Simulation summary

Crystal & Space group & Functional & Remark & Highest-frequency Γ mode without LO–TO splitting [cm⁻¹] & experiment \\
\hline
orthorhombic SiS2 & Ibam & HSE06+D3 & without LO-TO splitting & 637 & highest zone-centre phonon = 630 cm⁻¹ (bulk chain structure of edge-sharing tetrahedra, Raman) \\